Computed values

1. Hg3PCl3 (No. 164): r2SCAN+rVV10 phonon-screened binding energy Eb of the lowest-energy exciton 0.0389 eV, phonon-screened radius of the lowest exciton 14.6 Å, relative reduction in the lowest exciton's binding energy due to phonon screening 64 %, upper phonon energy cutoff capturing nine-tenths of the lattice contribution to screening 26 meV
2. Ba7HfSn6O21 (R-3m): HSE magnetic moment 0.0 μB per atom
3. CaSnN2 (R-3m): HSE theoretical band-gap energy 2.8 eV [experiment: band gap 2.3 eV (UV-vis diffuse reflectance)]
4. K2ThF6 (No. 189): r2SCAN, static, by perturbation theory static powder d_eff 0.30 pm/V, largest zero-frequency second-harmonic coefficient d for co-polarized fields 0.43 pm/V
5. vanadium dioxide fluoride (No. 9), spin-unpolarized: r2SCAN+rVV10 volume 12 Å^3/atom
6. YTe (P4/nmm): anisotropic Eliashberg theory in PBEsol Tc obtained by solving the anisotropic Eliashberg equations 0.5 K [experiment: YTe (Fm-3m): superconducting temperature 1.02 K]
7. Ba7Hf6TiO21 (No. 148), start: r²SCAN: GW (G0W0@r2SCAN) theoretical band-gap energy 5.0 eV
8. strontium metaniobate (No. 147): r²SCAN ω_max(Γ) without LO-TO splitting 778 cm-1, position of the strongest Raman peak between 120 and 400 cm⁻¹ 127 cm-1, differential Raman cross-section per unit volume of the most intense peak between 120 and 400 cm⁻¹ 237.5 10⁻⁹ per cm and steradian, differential Raman cross-section per unit volume summed over all non-LO lines between 120 and 400 cm⁻¹ 545.8 10⁻⁹ per cm and steradian, integrated intensity of the strongest Raman peak between 120 and 400 cm⁻¹ relative to the total above 50 cm⁻¹ (LO modes excluded) 17 %
9. ScMgRhPt (F-43m): r²SCAN electrical resistivity due to phonon scattering at room temperature in the direction of highest conductivity, calculated with r²SCAN 8.07 uOhm cm, r2SCAN electrical resistivity anisotropy ratio (max/min) 1, phonon-limited resistivity at 77 K from the Ziman formula (r2SCAN) 1.26 uOhm cm, r2SCAN phonon-limited TCR at room temperature 0.37 % per K, τ_Drude(300 K) 27.2 fs, plasma energy ħω_p (r2SCAN) 4.72 eV
10. SrIr2SiP (No. 107): isotropic Eliashberg theory in PBEsol isotropic Eliashberg Tc 0.0 K
11. Hg2CdBr2F4 (No. 164): G0W0@r2SCAN minimum over k of Ec(k) − Ev(k) in r2SCAN-based G0W0 2.86 eV, r2SCAN-based G0W0 direct–fundamental gap difference 0.00 eV
12. L-antimony(III) oxide fluoride: r2SCAN+rVV10 volume 16 Å^3/atom [experiment: volume 16.62 Å³/atom (diffraction)]